Simulation summary

Compound; Symmetry; System; experiment; Theory; Remark; Result
triclinic V2TlCl8; P-1; element: Tl; -; r2SCAN, harmonic; -; "lowest optical phonon at Γ (negative if imaginary) by r2SCAN -5 cm⁻¹; highest phonon at Γ without the LO shift by r2SCAN 378 cm⁻¹; lowest phonon among the waves that double the cell (negative if imaginary) by r2SCAN -17 cm⁻¹; most imaginary phonon (negative, or 0 if there is none) by r2SCAN -17 cm⁻¹; top of the phonon spectrum by r2SCAN 404 cm⁻¹"
tetragonal spinel Cr2CuO4; -; temperature: 300, mass of: Cu, mass: 8.0; -; Boltzmann equation in r2SCAN+U, with Cu's mass set to 8; -; "mean width of the phonons, as a share of their frequency, at 300 K by the Boltzmann equation in r2SCAN+U, with one element's mass changed 2.05 %; share of the lattice thermal conductivity that is tunnelling between modes at 300 K by the Boltzmann equation in r2SCAN+U, with one element's mass changed 4.00 %; share of the heat-carrying phonons' scattering that is by four-phonon collisions at 300 K by the Boltzmann equation in r2SCAN+U, with one element's mass changed 7.4 %; free path beyond which half of the heat is carried at 300 K by the Boltzmann equation in r2SCAN+U, with one element's mass changed 82.0 nm"
rhombohedral Na5Ge2; R-3m; -; -; r2SCAN+rVV10; -; formation energy -0.10 eV/atom
tetragonal Ba2Te3; I41md; -; -; r2SCAN; -; "density 5.54 g/cm³; energy above competing phases 68 meV/atom; cohesive energy 3.82 eV/atom"
monoclinic AsN9; P21/c; -; -; HSE06; -; calculated least direct gap 4.56 eV
Ca4GdSe5; I4/mmm; -; -; Boltzmann equation in r2SCAN; -; mean width of the phonons, as a share of their frequency, in r2SCAN at 300 K 0.8 %
orthorhombic CrYO3; Pnma; temperature: 600; -; Boltzmann equation in the hybrid HSE06; -; "mean width of the phonons, as a share of their frequency, at 600 K by the Boltzmann equation in HSE06 3.11 %; share of the lattice thermal conductivity that is tunnelling between modes at 600 K by the Boltzmann equation in HSE06 12.59 %"
LuCu6In6; Immm; -; -; r2SCAN; -; "density 9.23 g/cm³; energy above competing phases 24 meV/atom; cohesive energy 3.40 eV/atom; states at Fermi level 0.24 per eV per atom"
triclinic RuP4; -; -; -; r2SCAN; -; bulk modulus 157 GPa
Na3Sr2SbO6; C2/m; -; -; PBE0; -; volume 14.5 Å³/atom
tetragonal HgAg2GeTe4; I-4; temperature: 300, mass of: Hg, mass: 65.4; -; Boltzmann equation in r2SCAN+rVV10, with Hg's mass set to 65.4; -; "mean lattice thermal conductivity at 300 K by the Boltzmann equation in r2SCAN, with one element's mass changed 0.53 W/(m K); lattice thermal conductivity in its best direction at 300 K by the Boltzmann equation in r2SCAN, with one element's mass changed 0.55 W/(m K); lattice thermal conductivity in its worst direction at 300 K by the Boltzmann equation in r2SCAN, with one element's mass changed 0.48 W/(m K); ratio of the best direction's lattice thermal conductivity to the worst's at 300 K by the Boltzmann equation in r2SCAN, with one element's mass changed 1.14; mean lattice thermal conductivity with one isotope of each element at 300 K by the Boltzmann equation in r2SCAN, with one element's mass changed 0.53 W/(m K); mean width of the phonons, as a share of their frequency, at 300 K by the Boltzmann equation in r2SCAN, with one element's mass changed 7.57 %"
tetragonal InCuSiTe4; I-4; -; -; HSE06; -; magnetic moment 0.00 μB/atom
orthorhombic K2C2O4; Pbam; -; formation enthalpy -1347 kJ/mol (powder, 298.15 K, solution calorimetry); r2SCAN+rVV10; -; formation energy -1.72 eV/atom
orthorhombic UMg3N4; Cmmm; -; -; r2SCAN; -; bulk modulus 154 GPa
orthorhombic Bi3Ba5O11; Amm2; -; -; r2SCAN; -; magnetic moment 0.00 μB/atom
VWNi6; P4/mmm; -; -; r2SCAN; the magnetic order is undecided; magnetic moment 0.02 μB/atom
monoclinic RuInCa2O6; C2/m; -; -; HSE06, on the structure from r2SCAN, of the electrons alone, at long wavelengths; -; "birefringence 0.044; refractive index 2.249"
BaYCuTe3; Cmcm; -; -; a photodiode's simulation (drift-diffusion, with HSE06's gap and AMSET on r2SCAN's bands); -; "photodiode bandwidth 1.98 GHz; bandwidth-efficiency product 1.98 GHz; saturation current density 152.7 A/cm²; quantum efficiency at 248 nm 100 %"
monoclinic Cu2Y3CsTe6; C2/m; -; -; HSE06; -; calculated least direct gap 1.33 eV
Sc4TeS2; Cmcm; -; -; r2SCAN+rVV10; -; magnetic moment 0.00 μB/atom
monoclinic Tl3S2; P21; -; -; r2SCAN+rVV10; -; volume 28.7 Å³/atom
monoclinic PrCaSi3; P21/m; -; -; r2SCAN; -; volume 22.4 Å³/atom
tetragonal AgPN2; I-42d; -; -; r2SCAN+rVV10; -; "density 6.33 g/cm³; energy above competing phases 86 meV/atom; cohesive energy 4.30 eV/atom"
perovskite ScLaO3; -; -; volume 13.31 Å³/atom (diffraction); r2SCAN; -; volume 13.3 Å³/atom
orthorhombic Ru5Si3; Pbam; -; -; r2SCAN; -; magnetic moment 0.00 μB/atom
monoclinic MoRb2O4; C2/m; -; formation enthalpy -1493.7 kJ/mol; r2SCAN+rVV10; -; formation energy -2.30 eV/atom
cubic RuTc3; Pm-3m; -; -; r2SCAN; -; magnetic moment 0.00 μB/atom
Sc2BiAs; R-3m; -; -; r2SCAN+rVV10; -; "ratio of the second-greatest to the greatest of the three principal plasma energies 1; share of sunlight that a flat surface absorbs 56 %; transmittance of daylight through a film 10 nm thick 30 %; plasmonic quality −ε1/ε2 at 1064 nm 0.00; reflectance at 1064 nm 46 %; contrast of the reflectance between polarisations at 1064 nm 1 points"
cubic MnMg3Se4; P-43m; -; -; r2SCAN+rVV10, with HSE06's ε∞; -; highest vibration at Γ, with the longitudinal shift 339 cm⁻¹
orthorhombic Y2B3C2; Cmmm; -; -; r2SCAN; -; formation energy -0.60 eV/atom
tetragonal ThSiO4; I41/amd; -; -; r2SCAN+rVV10; -; "shear modulus 61 GPa; Young's modulus 164 GPa"
rhombohedral K3CuC4N4; R3c; -; -; r2SCAN; -; electronic permittivity by r2SCAN 2.55